Computed values

[PBEsol] Nb4TiMo (P-3m1): bulk modulus K = 183 GPa
[PET-OMAD-S (machine-learned potential)] Ti-Ag-Cu compound TiAgCu2 (Fm-3m): bulk modulus K = 139 GPa
[PBEsol] Mg5ZnS3Se3 (R3) (remark: without LO-TO splitting): highest optical phonon frequency at Γ = 335 cm^-1
[LDA] Al3N2As (P63mc), lattice parameters set to Ga3N2As values: N(E) within ~0.4 eV of EF = 0.170 states/eV per atom
[r²SCAN] barium iridium zinc oxide Ba2IrZnO6 (Fm-3m), at a pressure of 12 GPa (remark: not the ground state): atomic volume = 12.3 Å^3/atom
[BEEF-vdW] copper tin sulfide Cu2SnS3 (Imm2), at a pressure of 3 GPa: atomic volume = 20.2 Å^3/atom [expt.: Cu2SnS3 (Cc) at ambient pressure: volume 20.06 Å³/atom (293 K, diffraction)]
[r²SCAN] Zr-Nb-Re compound ZrNbRe2 (P4/mmm), shear strain of +2.25% between the [100] and [001] directions: mean nearest-neighbour (NN) spacing = 2.765 Å, shortest Zr–X distance (X in the first shell) = 2.828 Å, longest Zr bond length in the first coordination shell = 2.871 Å
[SevenNet-0 (machine-learned potential)] ZrHfCSe (R3m): ΔHf = -1.20 eV per atom
[LAK] CdCN2 (I-4m2): atomic volume = 17.2 Å^3/atom [expt.: CdCN2 (R-3m): volume 13.10 Å³/atom (diffraction)]
[r2SCAN+SOC] Al2In3PSb4 (R3m): atomic volume = 30.8 Å^3/atom
[PET-MAD-S 1.6 (machine-learned potential)] Ca-Al-Ga compound CaAl2Ga4 (I4/mmm) (remark: without LO-TO splitting): highest optical phonon frequency at Γ = 421 cm^-1
[LDA] aluminum arsenide AlAs, (111) plane strained biaxially by -1%: calculated minimum vertical band gap = 1.857 eV [expt.: unstrained AlAs (F-43m): smallest direct gap 3.13 eV (Gamma-Gamma)]
[r²SCAN] tin bismuth selenide Sn3Bi2Se6 (P-31m): ΔHf = -0.35 eV per atom
[r²SCAN] lanthanum nickel antimonide LaNiSb (F-43m), lattice parameters set to LuNiSb values: magnetic moment = 0.00 μB/atom
[r²SCAN] Pd-Au-Cu-Zn compound PdAuCuZn (Pmmm): electron-phonon coupling constant λ = 0.156, mean free path le of conduction electrons at room temperature = 30.57 nm
[HSE06] BeAg2SnTe3Se (P1): ΔHf = -0.34 eV per atom
[PET-MAD-S 1.6 (machine-learned potential)] cesium scandium oxide CsScO2 (R-3m): bulk modulus K = 98 GPa
[r²SCAN] V2Ir3Sn (P4/mmm): calculated electronic band gap = 0.00 eV
[r²SCAN] γ-Ge3N4, +1.5% uniaxial deformation along [111]: minimum optical phonon frequency ω_min at the Γ point (imaginary modes negative) = 150.3 cm^-1, ⟨ε∞⟩ = 6.406, directionally averaged long-wavelength refractive index = 2.531, linear birefringence (e-ray index minus o-ray index) = 0.032 [expt.: unstrained Ge3N4 (Fd-3m): refractive index 2.4 (Brillouin scattering combined with laser ultrasonics)]
[PBEsol] magnesium scandium titanium nitride MgScTi2N (P4/mmm): elastic constant C33 = 247.5 GPa, elastic constant C44 = 87.11 GPa, intraband plasma frequency ωp (isotropic average) = 3.455 eV, intraband plasma energy for polarisation parallel to the basal plane = 3.365 eV, free-carrier plasma energy in the c direction = 3.628 eV, ⟨ρλ⟩ (orientational average) = 14.41 10⁻¹⁶ Ω m²
[HSE06] Zr-Au-Zn compound ZrAuZn2 (Fm-3m): minimum optical phonon frequency ω_min at the Γ point (imaginary modes negative) = 95.88 cm^-1
[LDA] BAl4As4Sb (I-4m2): calculated electronic band gap = 0.40 eV
[LDA] WC-type MoP, +0.8% uniaxial deformation along [1-100]: atomic volume = 14.0 Å^3/atom [expt.: unstrained MoP (P-6m2): volume 14.35 Å³/atom (diffraction)]
[LDA] Ti-Fe-Co-Ga compound TiFeCoGa (F-43m), lattice parameters set to TiFeCoAl values: magnetic moment = 0.00 μB/atom
[LDA] MnP (Cmcm): N(E) within ~0.2 eV of EF = 0.734 states/eV per atom, mean magnitude of the group velocity on the Fermi surface = 2.031 10⁵ m/s
[SevenNet-0 (machine-learned potential)] Re-Co-Sn compound Re2CoSn3 (Cmmm): atomic volume = 20.0 Å^3/atom
[HSE06] potassium lithium phosphide KLi2P (R3m): conduction-band effective mass = 0.27 m_e
[r²SCAN] strontium zinc mercury arsenide Sr4Zn3HgAs4 (P1): volumetric mass density = 5.540 g/cc, mean nearest-neighbour (NN) spacing = 2.761 Å, a = 5.747 Å, unit cell dimension b = 8.085 Å, c lattice constant = 8.085 Å, d_avg (Sr site to first-shell neighbours) = 3.282 Å
[LDA] MgCd5S6 (Cm), -1.2% biaxial strain in the (010) plane: calculated minimum vertical band gap = 1.127 eV
[rVV10] TiAs2O6H2 (P-3), on the lattice of TiAs2O6F2: calculated electronic band gap = 2.92 eV
[r2SCAN+D3(BJ)] SnGeO4 (Cmmm), (001) plane strained biaxially by -1.5%: calculated electronic band gap = 1.92 eV
[r²SCAN] Mg3Ir2RhAl3 (P-62m): N(E) within ~0.2 eV of EF = 0.362 states/eV per atom